Calculated properties

At the MACE-MPA-0 (machine-learned potential) level, CoNi₄Si₁₀ (space group #71) (+2% [001] uniaxial strain) shows a cell volume per atom of 13.4 Å³ per atom. At the MACE-MPA-0 (machine-learned potential) level, Pb₃Zr₂O₇ (space group #139) shows a cell volume per atom of 15.7 Å³ per atom. According to PET-OMAD-S (machine-learned potential), LaRhGe₃ (space group #107) (ε_biax = +1% in the (001) plane) has a cell volume per atom of 19.5 Å³ per atom. According to PET-OMat-S (machine-learned potential), Hf₂Nb₃ (space group #69) has a cell volume per atom of 19.8 Å³ per atom. At the MACE-MPA-0 (machine-learned potential) level, AgCd₂GaO₄ (space group #10) shows a cell volume per atom of 12.9 Å³ per atom. According to PET-OMAD-S (machine-learned potential), wurtzite CdS has a cell volume per atom of 24.8 Å³ per atom. As measured, it has a volume of 25.12 Å³/atom (diffraction). At the r2SCAN+D4 level, Te-I (ε_biax = -1.5% in the (101̄0) plane) shows a cell volume per atom of 34.3 Å³ per atom. As measured, unstrained Te (P3221) has a volume of 33.77 Å³/atom (diffraction). According to DFT-PBEsol, Cs₂CuF₆ (space group #225) has a cell volume per atom of 19.3 Å³ per atom. Measurements on Cs2CuF6 (Fm-3m) find a volume of 19.41 Å³/atom (diffraction).